V5SiB2 T2 phase by GGA-PBEsol => energy of formation -0.7 eV per atom
delafossite CuFeO2 (space group R-3m) by r2SCAN+U => energy of formation -1.3 eV per atom [experimental value: formation enthalpy = -1.329 eV/atom (298 K, Kubaschewski's thermochemical tables)]
orthorhombic Y4Co3Cu (space group Pmm2) by r²SCAN => energy of formation -0.1 eV per atom
triclinic CsPO2S (space group P-1) by r2SCAN+rVV10 => energy of formation -1.9 eV per atom
monoclinic Ca2ScTaO6 (space group P21/c) by r2SCANh => energy of formation -3.5 eV per atom
monoclinic FeCoSi (space group C2/m) by r²SCAN => energy of formation -0.3 eV per atom
SrZnSb2 (space group P4/nmm) by r2SCAN+rVV10 => energy of formation -0.7 eV per atom
orthorhombic Gd3Tl7 (space group Cmmm) by r²SCAN => energy of formation -0.3 eV per atom
monoclinic SrAsP2 (space group C2/m) by r²SCAN => energy of formation -0.7 eV per atom
monoclinic SrGaTaO5 (space group C2/c) by HSE => energy of formation -2.8 eV per atom
trigonal Pb2GeTeSe2 (space group P3m1) by r2SCAN+rVV10 => energy of formation -0.4 eV per atom
orthorhombic KCuSn2 (space group Cmcm) by r²SCAN => energy of formation -0.2 eV per atom
HgGa4As4S (space group R3m) by r2SCAN+rVV10 => energy of formation -0.4 eV per atom
BiSb2Se4 (space group R-3m) by r2SCAN+rVV10 => energy of formation -0.2 eV per atom
orthorhombic molybdenum trioxide (MoO3) (space group Pbcn) by GGA-PBEsol => energy of formation -2.0 eV per atom [experimental value: MoO3 (Pnma): formation enthalpy = -745.3 kJ/mol (298 K, Kubaschewski thermochemical tables)]
Pd2InSe3 (space group P-3m1) by r2SCAN+rVV10 => energy of formation -0.5 eV per atom
rhombohedral AsTe3 (space group R-3m) by r2SCAN+rVV10 => energy of formation 0.1 eV per atom
trigonal Mn6Co5Ge (space group P3m1) by r²SCAN => energy of formation -0.2 eV per atom
cubic ScNi4In (space group F-43m) by r2SCAN+rVV10 => energy of formation -0.4 eV per atom
Hg2W3O8 (space group P63mc) by r2SCAN+U => energy of formation -1.4 eV per atom
rhombohedral Zr2NiAl3 (space group R-3m) by r²SCAN => energy of formation -0.6 eV per atom
orthorhombic Sc2Cu5Ga3 (space group Cmc21) by r²SCAN => energy of formation -0.3 eV per atom
orthorhombic Ba3SiBr2 (space group Immm) by r2SCAN+rVV10 => energy of formation -1.5 eV per atom
orthorhombic tungsten phosphide by r²SCAN => energy of formation -0.4 eV per atom